With AM05, we obtain for orthorhombic NiTiSi (Pnma) (+3% biaxial strain in the (001) plane) a V/N of 13.3 A^3/atom. Experiment gives unstrained NiTiSi (Pnma) a volume of 13.19 Å³/atom (diffraction).
With revPBE+D3, we obtain for w-boron nitride (P63mc) (+1.2% biaxial strain in the (0001) plane) a lowest zone-center optical phonon frequency (negative if imaginary) of 484.3 1/cm.